RbKCuP (P21/m)
functional: HSE
atomic volume: 28 Å^3/atom

LaTlSeTe (R3m)
functional: HSE
atomic volume: 35 Å^3/atom

Mg3ZnSeTe3 (P3m1)
functional: GGA-PBEsol
atomic volume: 30 Å^3/atom

LaNiSn (P63/mmc)
functional: r²SCAN
remark: doubtful: it relaxed to a cell whose proportions differ from the given one's by over 8%
atomic volume: 24 Å^3/atom

Sr3GeO (Pnma), (001) plane strained biaxially by -0.75%
functional: GGA-PBEsol
atomic volume: 25 Å^3/atom
observed: unstrained Sr3GeO (Pnma): volume = 25.73 Å³/atom (diffraction)

L10 FeNi (P4/mmm)
functional: r2SCAN-L
atomic volume: 11 Å^3/atom
observed: volume = 11.49 Å³/atom (diffraction)

InGa2Sb3 (Imm2)
functional: PET-OMat-S (machine-learned potential)
atomic volume: 32 Å^3/atom

CrNi3As2 (Ibam)
functional: r²SCAN
atomic volume: 13 Å^3/atom